DFT results

Experiment gives GeSe (orthorhombic (GeS-type, Pnma)) an ionisation energy of 5.47 eV (photoemission). Calculations on an isolated sheet of rhombohedral GeSe (1L) with LDA (remark: doubtful) yield an IP of 6.2 eV.

With optB88-vdW, we obtain for a (11-20)-oriented surface of rhombohedral Sb [R-3m, No. 166] (6.6 Å thick) an IP of 4.8 eV.

With HSE06@PBE, we obtain for a (100)-oriented surface of ordered Sn0.5Ge0.5O2 [I-4m2, No. 119] (7.8 Å thick) an IP of 8.1 eV.

As measured, AlN (P63mc) has an ionisation energy of 9.5 eV (air-exposed epitaxial film, unchanged after sputter and anneal, synchrotron ARUPS). With PBEsol, we obtain for a (10-10)-oriented surface of layered hexagonal AlN (8.6 Å thick) an IP of 4.8 eV.